DFT results

crystal	space group	system	method	remark	result	experimental value
GeSb<sub>2</sub>Se<sub>4</sub>	I-4m2, tetragonal	-	PBEsol	-	lattice constant a 5.649 Å; lattice constant c 11.14 Å; density 5.903 g/cm³; mean distance to the nearest neighbour 2.790 Å	-
Ni<sub>5</sub>Co<sub>3</sub>Si<sub>8</sub>	Pm, monoclinic	uniaxial [001] strain of +2%	PBE	-	lattice constant a 5.276 Å; lattice constant b 3.100 Å; lattice constant c 11.82 Å; density 5.969 g/cm³; mean distance to the nearest neighbour 2.289 Å; shortest distance from Co to its first shell of neighbours 2.262 Å	-
PtNiPd<sub>2</sub>Ge<sub>4</sub>	Pm, monoclinic	-0.8% equibiaxial strain in (001)	SevenNet-0 (machine-learned potential)	-	energy relative to the unstrained cell 0.697 meV/atom; mean in-plane stress, positive in tension -0.884 GPa	-
VMnAuF<sub>6</sub>	P4<sub>2</sub>nm, tetragonal	-	r2SCAN	-	net magnetic moment 0.78 μB per atom	-
ordered Mg<sub>0.375</sub>Zn<sub>0.625</sub>S<sub>0.5</sub>Se<sub>0.5</sub>	Pm, monoclinic	-	PBE	-	calculated band gap 1.91 eV	-
alpha-lithium iron(II) phosphate	-	uniaxial [100] strain of +0.5%	BLYP	not the ground state	largest spin moment on one atom 3.608 μB	unstrained LiFePO4 (olivine, Pnma): ordered moment = 3.93 μB (single crystal, for Fe, 10 K, single-crystal neutron diffraction)
CoBa<sub>2</sub>Si<sub>2</sub>O<sub>7</sub>	P-42<sub>1</sub>m, tetragonal	strained +1.5% in shear between [110] and [001]	PBEsol	-	net magnetic moment 0.25 μB per atom	-
RuCoNiSi6	P3m1	-	PBE	-	lattice constant a 3.839 Å; lattice constant c 9.693 Å; density 5.198 g/cm³; mean distance to the nearest neighbour 2.333 Å; shortest distance from Ru to its first shell of neighbours 2.404 Å; longest distance from Ru to its first shell of neighbours 2.526 Å	-
Ir<sub>3</sub>TiO<sub>8</sub>	C2/m, monoclinic	uniaxial [010] strain of +1.2%	PBEsol+U	-	density of states within about 0.4 eV of the Fermi level 0.420 states/eV per atom	-
Ag<sub>6</sub>Mo	Fm-3m, cubic	-	PBEsol	-	density of states within about 0.2 eV of the Fermi level 0.503 states/eV per atom; spin polarisation near the Fermi level -5.95 %; largest spin moment on one atom 2.314 μB	-
bcc elemental iron	-	-	PBEsol	-	density of states within about 0.2 eV of the Fermi level 0.942 states/eV per atom; mean Fermi velocity 4.125 10⁵ m/s; spin polarisation near the Fermi level 46.59 %; shear modulus (Hill average) 104.3 GPa; Young's modulus (Hill average) 270.9 GPa; elastic constant C11 322.1 GPa	shear modulus = 80.26 GPa (298 K), Young's modulus = 197 GPa (bcc), C11 = 237 GPa (α, single crystal)
Ti<sub>4</sub>CN<sub>3</sub>	Pm-3m, cubic	-	RPBE	-	volume 9.9 Å³ per atom	-